Calculated properties

With PBE0+D3(BJ), we obtain for the neutral Al vacancy in rhombohedral Al1 In1 O3 (space group R3m) (simulation box of 35 atoms) a theoretical HOMO-LUMO energy gap ΔEHL of 2.279 eV, a cell spin magnetic moment of 3 μ_B and a largest on-site spin moment of 0.657 μ_B.
Calculations on a two-dimensional structure of monoclinic S4 Sn1 Zr1 (space group C2/m) (1L) with rev-vdW-DF2 yield a ⟨dNN⟩ of 2.566 Å, a geometric thickness (center to center of the outermost atoms) of 2.948 Å, an a-axis lattice constant of 3.660 Å and a lattice parameter b of 6.421 Å.
With DFT-PBE, we obtain for alpha-cesium chloride (space group Pm-3m) an a-axis lattice constant of 4.207 Å. Experiment gives it a = 4.123 Å (CsCl type, 298 K).
With DFT-r2SCAN, we obtain for the neutral Zr vacancy in orthorhombic O8 Ti3 Zr1 (space group Cmmm) (simulation box of 48 atoms) a largest on-site spin moment of 0.404 μ_B.
With DFT (LDA), we obtain for the cubic tin telluride (001) surface (12.5 Å thick film) a theoretical band gap Eg of 0.4 eV. Experiment gives bulk SnTe (Fm-3m) a band gap of 0.2 eV.
With PBE+D3(BJ), we obtain for a two-dimensional structure of trigonal Ga1 In1 Se2 (space group P3m1) (1L) an enthalpy of formation of -0.4 eV atom⁻¹.
With rev-vdW-DF2, we obtain for the (001) surface of IrSn4 (space group Ccce) (9.5 Å film) (remark: doubtful) a mean density of states in a window of roughly ±0.2 eV centred on EF of 0.667 states/eV per atom.
With DFT-PBE, we obtain for the trigonal Ge1 Si2 Sn1 (11-20) surface (space group P3m1) (H-capped slab of thickness 4.0 Å) a theoretical smallest valence-to-conduction band gap at the same k-point of 2.707 eV.
With DFT-PBE, we obtain for the hexagonal zirconium nitride (10-10) surface (space group P63/mmc) (5.5 Å thick film) (remark: doubtful: it includes the strain energy of another functional's geometry) an E_surf of 2.2 J m-2.
With DFT-PBEsol, we obtain for Ge substituting for As in Rb3As (space group P63/mmc) (1 in 6) (remark: doubtful) a mean density of states in a window of roughly ±0.4 eV centred on EF of 0.323 states/eV per atom.
With DFT-PBE, we obtain for tetragonal Ge2 Ni2 Pd1 V1 (space group P4mm) a mean density of states in a window of roughly ±0.4 eV centred on EF of 0.893 states/eV per atom.
Calculations on a sheet of 2H-WTe2 (space group P63/mmc) (1 layer) with optB88-vdW yield an E_vac − E_VBM of 4.7 eV.
Calculations on the (100) surface of AgInBi (space group Imm2) (8.0 Å film) with DFT-PBEsol yield an E_surf of 0.4 J m-2.
Calculations on TaVN2 (space group P-6) with DFT (LDA) yield a mean density of states in a window of roughly ±0.4 eV centred on EF of 0.225 states/eV per atom.
With DFT-PBEsol, we obtain for the orthorhombic Ge1 Si5 (100) surface (space group Imm2) (H-capped slab of thickness 7.7 Å) a conduction band minimum below the vacuum level of 3.6 eV.
With DFT-PBEsol, we obtain for the (010) surface of AgBiO2 (space group C2/m) (7.1 Å film) an E_vac − E_VBM of 4.9 eV.
With MACE-MPA-0 (machine-learned potential), we obtain for a Cd-for-Sc substitution in hexagonal S2 Sc1 Tl1 (space group P63/mmc) (+1% (0001) epitaxial strain, dopant fraction 1/8) a substitution energy of 4.1 eV.
Calculations on a two-dimensional structure of rhombohedral B2 C1 Se1 (space group R3m) (2 layers thick) with rev-vdW-DF2 yield a direction-averaged hole mass mh (harmonic mean) of 0.256 m_0.
Calculations on the neutral As vacancy in trigonal Al2 As1 P1 (space group P3m1) (36-atom supercell at +1.2% equibiaxial strain parallel to (0001), pure elements as reservoirs) with DFT-r2SCAN (remark: doubtful: it includes the strain energy of another functional's geometry) yield an E_form of 4.8 eV.
With DFT-PBEsol, we obtain for the neutral As vacancy (next to 4 Al) in orthorhombic Al4 As5 Ga1 (space group Imm2) (30-atom host supercell, chemical potentials taken from the elemental phases) an E_form of 3.9 eV.
With Stillinger-Weber (force field), we obtain for rhombohedral Cd1 S5 Zn4 (space group R3m) a minimum optical phonon frequency ω_min at the Γ point (imaginary modes negative) of 46.93 cm⁻¹.
With DFT-PBE, we obtain for the trigonal Co2 Fe1 (0001) surface (space group P-3m1) (6.1 Å thick film) (remark: doubtful: it includes the strain energy of another functional's geometry) an E_surf of 2.2 J m-2.
Calculations on the face-centered cubic copper (001) surface (10.9 Å thick film) with DFT-PBE yield a ⟨dNN⟩ of 2.548 Å, a film thickness (nucleus to nucleus) of 9.030 Å and a minimum interatomic distance of 2.536 Å.
With DFT-PBE, we obtain for the (11-20) surface of In3PSb2 (space group P3m1) (4.5 Å film) a ⟨dNN⟩ of 2.678 Å, a film thickness (nucleus to nucleus) of 3.173 Å and a minimum interatomic distance of 2.525 Å.
Calculations on the β-tungsten diphosphide (010) surface (11.1 Å thick film) with DFT (LDA) yield an E_surf of 1.8 J m-2.
Calculations on the neutral Al vacancy (next to 9 Al and 3 Cu) in triclinic Al10 Cu1 Ta1 (space group P-1) (simulation box of 36 atoms) with DFT-r2SCAN yield a mean density of states in a window of roughly ±0.4 eV centred on EF of 0.369 states/eV per atom.
With DFT-PBEsol, we obtain for tetragonal Te8 W1 Zr1 (space group P422) a mean density of states in a window of roughly ±0.2 eV centred on EF of 0.281 states/eV per atom.
With MACE-MPA-0 (machine-learned potential), we obtain for PdNi (space group C2/m) a mean atomic volume of 13 A^3/atom.
Calculations on PdSeS (space group P21/c) with DFT-PBEsol yield an a-axis lattice constant of 5.606 Å, a lattice parameter b of 5.698 Å, a c-axis lattice parameter of 7.414 Å, a ρ of 6.100 g cm⁻³, a ⟨dNN⟩ of 2.280 Å and a lattice angle β of the conventional cell of 91.27 degrees.
Calculations on a Pb-for-Na substitution in tetragonal Lu1 Na1 O2 (space group I41/amd) (substitution level 1/8) with vdW-DF-cx yield a cell spin magnetic moment of 1 μ_B and a largest on-site spin moment of 0.426 μ_B.
With DFT-PBEsol, we obtain for the tetragonal Cd1 Cu2 S4 Ti1 (100) surface (space group I-42m) (5.4 Å thick film) a ⟨dNN⟩ of 2.210 Å, a film thickness (nucleus to nucleus) of 5.469 Å and a minimum interatomic distance of 2.155 Å.
With SevenNet-0 (machine-learned potential), we obtain for orthorhombic Co1 Ge1 Ni1 Si1 (space group Pmc21) a GH of 41.87 GPa, a VRH Young's modulus of 115.6 GPa, a ν_VRH of 0.381, a polycrystalline longitudinal sound velocity of 5.505 km/s, an aggregate shear-wave velocity VS of 2.418 km/s and a Debye temperature from elastic constants of 348.8 K.